Simulation summary

compound  symmetry  system  theory  remark  result  experiment
GeBiSbSe4  I-4m2  -  GGA-PBEsol  -  average volume per atom 26.0 Å3/atom  -
Si2CN4  Aea2  -  GGA-PBE  -  distance from C to its farthest first-shell neighbor 1.211 Å  -
lanthanum lead tantalum oxide (LaPb$_{2}$TaO$_{6}$)  No. 12  -  GGA-PBEsol  -  electron effective mass 0.36 m_0  -
wurtzite SiGe  No. 186  +1.2% uniaxial strain along [11-20]  HSE06 hybrid DFT  doubtful: the step to a band edge, which was taken from another method's bands, may not hold here  calculated lowest direct band-gap energy E$_{dir}$ 0.923 eV  -
lanthanum gallium aluminum chloride (La$_{3}$Ga$_{2}$Al$_{2}$Cl)  No. 8  -0.8% uniaxial strain along [010]  RPBE  -  calculated electronic band gap 0.00 eV  -
Si-XII  -  -  modified Tersoff (force field)  doubtful: it relaxed to a cell whose proportions differ from the given one's by over 8%  shear modulus (VRH average) 30.78 GPa; VRH Young's modulus 83.96 GPa; total energy with respect to the diamond structure 220.5 meV per atom; ν (Hill average) 0.364; hardness (Vickers, empirical estimate) 4.648 GPa; longitudinal wave velocity of the polycrystalline aggregate 7.409 km s⁻¹  Si (Fd-3m): shear modulus 63.7 GPa (300 K, sqrt(C44(C11-C12)/2) from single-crystal constants), Young's modulus 163 GPa, Poisson's ratio 0.23 (polycrystal), longitudinal speed of sound 8.43 km/s (approximate, anisotropic); Si (diamond, Fd-3m): Knoop hardness 1150 kgf/mm² (300 K)
Hf2VN3  P21/m  spins ferromagnetic  revTPSS  doubtful: it includes the strain energy of another functional's geometry  formation enthalpy -1.57 eV per atom  -
rock-salt BaS  Fm-3m  -  PET-OMAD-S (machine-learned potential)  -  average volume per atom 31.9 Å3/atom  volume 32.58 Å³/atom (diffraction)
Cd$_{6}$S$_{3}$SeTe$_{2}$  No. 156  +1% biaxial strain in the (11-20) plane  PET-OMat-S (machine-learned potential)  -  average volume per atom 30.3 Å3/atom  -
CaTi$_{2}$GeO$_{6}$  No. 225  at 6 GPa  GGA-PBEsol  without LO-TO splitting  top zone-centre optical mode 923 cm⁻¹  -
MgTiO3  R3m  -  GGA-PBE  -  total (electronic + ionic) dielectric constant 61.4  MgTiO3 (R-3): static permittivity 17 (ceramic, at 5 GHz)
Cu3NbSe2S2  Cmm2  -  GGA-PBE  -  average volume per atom 22.3 Å3/atom  -